First-principles data

ZrTi₂SnS₈ (P2), two-dimensional crystal, 2-layer stack
functional: hybrid DFT (HSE06)
remark: doubtful: the cells may differ in a second way, such as a distortion that only some of them made, so their differences needn't come from the stated change
ionization potential (IP): 6.81 eV

Ta4NbC5 (R-3m), B substituting for C (site 2 of 3), 20% B
functional: rSCAN
density of states within about 0.4 eV of the Fermi energy: 0.305 states/eV per atom

Ge2SiN4 (P21/m), (010) surface, 6.1 Å film
functional: DFT-PBEsol
calculated band-gap energy: 1.38 eV

YSc₄N₅ (R3̄m), neutral interstitial H, 30-atom cell, μ_i = μ_i(pure element)
functional: SCAN
remark: doubtful: it includes the strain energy of another functional's geometry
E_f: 1.05 eV

GaInO₃ (R3̄)
functional: DFT-PBEsol
remark: doubtful: it includes the strain energy of another functional's geometry
formation energy: -1.86 eV/atom

ordered CdTe₀.₂₅S₀.₂₅Se₀.₅ (Cm)
functional: DFT-PBE
transverse elastic wave velocity in the polycrystal: 1.661 km/s
θ_D^el: 178.2 K

boron antimonide (BSb) (F4̄3m), (110) slab, 3.7-Å-thick slab
functional: DFT-PBEsol
electron affinity: 4.16 eV

hcp cobalt (P6₃/mmc)
functional: DFT-PBEsol
density of states within about 0.4 eV of the Fermi energy: 0.980 states/eV per atom
spin polarization P close to the Fermi level: -54.83 %
highest spin magnetic moment among all atomic sites: 1.600 μ_B
lab value: ordered moment 1.71 μB (powder, for Co)